Computed values

When K2B4O7 [P-1] is calculated with revPBE, the unit-cell parameter a is 6.651 angstrom, the unit cell dimension b is 9.973 angstrom, the c-axis length is 10.665 angstrom, the angle between the b and c axes is 89.01 °, the angle β between lattice vectors a and c is 77.30 ° and the angle between the a and b axes is 78.96 °.
We ran revPBE on InNbO₆Sr₂ [P2₁/c, No. 14] and found that its unit-cell parameter a is 5.811 angstrom, its unit cell dimension b is 5.869 angstrom, its c-axis length is 10.093 angstrom and its angle β between lattice vectors a and c is 125.26 °. Experiment gives InNbO6Sr2 (P21/c) a = 5.735, b = 5.742 Å (neutron powder diffraction, on the paper's own axes).